1. RuCo2NiSi8 (space group P4/mmm), at 8 GPa: SevenNet-l3i5 (machine-learned potential) volume 13 Å³ per atom
2. AgLiO (space group P4/mmm), at 2.5 GPa: PBE volume 12 Å³ per atom
3. HfSiO₄ (space group No. 187), -1.5% biaxial strain parallel to (0001): r²SCAN+rVV10 volume 22 Å³ per atom [lab value: unstrained HfSiO4 (I41/amd): volume = 10.73 Å³/atom (diffraction)]
4. SbB₃N₄ (space group No. 44): PBE+D3(BJ) volume 13 Å³ per atom